{"compound": "wurtzite BP", "space_group": "P63mc, hexagonal", "method": "GW (G0W0@HSE06)", "theoretical direct band gap [eV]": 3.986, "measured": "BP (F-43m): smallest direct gap 4.25 eV (film, photo- and electroreflectance)"}
{"compound": "hafnium thorium chloride HfThCl8", "space_group": "I-4m2, tetragonal", "system": "+0.5% equibiaxial strain in (110)", "method": "HSE06", "theoretical direct band gap [eV]": 4.705}
{"compound": "As2 Ga3 P1", "space_group": "I-4m2, tetragonal", "method": "r²SCAN+D3(BJ)-ATM", "theoretical direct band gap [eV]": 1.465}
{"compound": "Cl4 O1 W1", "space_group": "P-1, triclinic", "method": "DD-r²SCANH", "theoretical direct band gap [eV]": 4.232}
{"compound": "Cu2SnS3", "space_group": "Cc", "system": "+1% uniaxial strain along [001]", "method": "HSE06", "theoretical direct band gap [eV]": 0.539}
{"compound": "cubic Hf3N4", "system": "+1.5% [110] uniaxial strain", "method": "HISS", "theoretical direct band gap [eV]": 2.413, "strain-induced change in total energy [meV per atom]": 2.163, "uniaxial stress σ (positive in tension) [GPa]": 4.074, "measured": "unstrained Hf3N4 (I-43d): band gap 1.8 eV (at an unstated temperature, by x-ray absorption and emission)"}
{"compound": "In4P3As", "space_group": "P3m1", "system": "+0.8% uniaxial strain along [0001]", "method": "LDA", "remark": "doubtful: the gap is so narrow that the bands may be crossed or inverted", "theoretical direct band gap [eV]": 0.018}
{"compound": "MoSeTe", "space_group": "R3m", "method": "HSE06", "theoretical direct band gap [eV]": 1.818}
{"compound": "scandium indium nitride Sc2InN3", "space_group": "I4/mmm, tetragonal", "system": "+1.5% equibiaxial strain in (001)", "method": "GW (G0W0@HSE06)", "theoretical direct band gap [eV]": 1.726}
{"compound": "ordered AlSe0.25S0.75", "space_group": "Cm, monoclinic", "system": "in the Ga4SeS3 lattice", "method": "SCAN+rVV10", "theoretical direct band gap [eV]": 1.449}
{"compound": "magnesium telluride MgTe", "space_group": "R-3m, rhombohedral", "method": "HSE06+D3(BJ)", "theoretical direct band gap [eV]": 2.888, "measured": "MgTe (F-43m): band gap 3.6 eV"}
{"compound": "Ca2 I2 Te1", "space_group": "R-3m, rhombohedral", "system": "in the Sr2TeI2 lattice", "method": "PBE0+SOC", "theoretical direct band gap [eV]": 4.515}
{"compound": "SrClBr", "space_group": "R-3m", "method": "HSE06", "theoretical direct band gap [eV]": 6.188}
{"compound": "beryllium zinc selenide BeZn2Se3", "space_group": "Imm2, orthorhombic", "method": "HISS+SOC", "theoretical direct band gap [eV]": 3.450}
{"compound": "S6 Se1 Te1 Zn8", "space_group": "Pm, monoclinic", "method": "GW (G0W0@r²SCAN)", "theoretical direct band gap [eV]": 3.153}
{"compound": "Cd4 Hg3 S6 Se1", "space_group": "R3m, rhombohedral", "system": "under an applied pressure of 1 GPa", "method": "r²SCAN+rVV10", "theoretical direct band gap [eV]": 0.162}
{"compound": "Be1 Ge2 Mg1 P4", "space_group": "I-4, tetragonal", "system": "-2.4% equibiaxial strain in (001)", "method": "r²SCANh", "theoretical direct band gap [eV]": 2.125, "strain-induced change in total energy [meV per atom]": 9.669, "average of the two in-plane principal stresses (tension taken as positive) [GPa]": -3.395}
{"compound": "Li2O", "space_group": "Fm-3m", "system": "+3% uniaxial strain along [001]", "method": "DSH", "theoretical direct band gap [eV]": 9.088}
{"compound": "indium vanadium oxide InVO4", "space_group": "P2/c, monoclinic", "system": "in the InTaO4 lattice", "method": "r²SCAN", "theoretical direct band gap [eV]": 1.861}
{"compound": "ordered CdS0.5Te0.5", "space_group": "P-4m2, tetragonal", "system": "+1.2% [100] uniaxial strain", "method": "r²SCAN", "theoretical direct band gap [eV]": 0.909}
{"compound": "Mg2 Pb3 S4 Se1", "space_group": "R3m, rhombohedral", "method": "GGA-PBEsol", "theoretical direct band gap [eV]": 1.240}
{"compound": "KBaBiI6", "space_group": "P312", "method": "r²SCAN", "theoretical direct band gap [eV]": 3.282}
{"compound": "Br2 Cs1 I4 In2 Y1", "space_group": "P1, triclinic", "system": "+2% [001] uniaxial strain", "method": "HSE06", "theoretical direct band gap [eV]": 3.084}
{"compound": "cubic perovskite CsMgCl3", "space_group": "Pm-3m", "system": "at 1 GPa", "method": "DD-RSH-CAM", "theoretical direct band gap [eV]": 7.590, "measured": "CsMgCl3 (P63/mmc) at ambient pressure: band gap 8.5 eV"}